compound & symmetry & system & measured & method & calculated VBM–CBM gap [eV] \\
\hline
Co3Pd & C2/m & -1.5% biaxial strain in the (001) plane & - & optB88-vdW & 0.0 \\
Se & Pbam & - & Se (grey selenium): band gap 1.8 eV (300 K) & HSE06+D3(BJ) & 0.0 \\
wurtzite copper monochloride & - & - & CuCl (F-43m): band gap 3.4 eV (4 K) & HSE06 & 2.5 \\
4H-carborundum & - & input structure: variant 2 in space group P63mc & band gap 3.2 eV (4H, 298 K) & PBEsol & 2.1 \\
zircon lutetium vanadate & - & uniaxially strained by +4.5% along [001] & unstrained LuVO4 (I41/amd): band gap 3.8 eV (single crystal) & HSEsol & 4.2 \\
Cu5 Pd1 Sn6 & P-3m1 & - & - & PBEsol & 0.0 \\
O4 Si1 Sn1 & Cmmm & - & - & RPBE+U & 1.7 \\
ZnCdTe2 & P3m1 & -0.75% uniaxial strain along [11-20] & - & PBE & 0.6 \\
C1 Si5 Sn2 & Cmm2 & uniaxial ε_[100] = -3%, ε$_{⊥}$ = 0 & - & PBE0 & 0.0 \\
tetragonal barium iron arsenide & - & uniaxially strained by +0.8% along [001] & unstrained BaFe2As2 (phase not stated): band gap 0 eV (a metal, no gap) & optB88-vdW & 0.0 \\
Bi1 Cs2 F6 In1 & Fm-3m & - & - & PBE0 & 2.9 \\
Ga1 In1 S2 & - & free-standing 2D crystal, keeping the InGaSe$_{2}$ lattice & - & HSE06@PBE & 1.8 \\